First-principles data

Formula & Space group & System & Method & Calculated band gap [eV] & experiment \\
\hline
calcium pyrovanadate (Ca$_2$V$_2$O$_7$) & No. 2 & +1% equibiaxial strain in (001) & DFT (PBEsol) & 2.83 & unstrained Ca2V2O7 (P-1): band gap = 2.67 eV (powder, UV-visible absorption edge) \\